tetragonal HfO₂; PW91 (remark: doubtful: it includes the strain energy of another functional's geometry); formation energy -3.59 eV/atom [lab value: HfO2 (monoclinic, P21/c): formation enthalpy -1144.7 kJ/mol (298 K)]
zinc-blende AlAs (space group F-43m), +1% biaxial strain in the (001) plane, other dimensions held; GFN1-xTB (tight binding) (remark: without LO-TO splitting); highest zone-center phonon 325 cm-1 [lab value: unstrained AlAs (zinc blende, F-43m): highest zone-centre phonon 363 cm⁻¹ (Raman)]
PtZr₃ (space group P6₃/mmc); MACE-MPA-0 (machine-learned potential); volume 20.5 Å³/atom
CuNaSe (space group P4/nmm), +2.4% biaxial strain in the (110) plane; PBE; energy relative to the unstrained cell 3.313 meV/atom; mean in-plane stress, positive in tension 1.144 GPa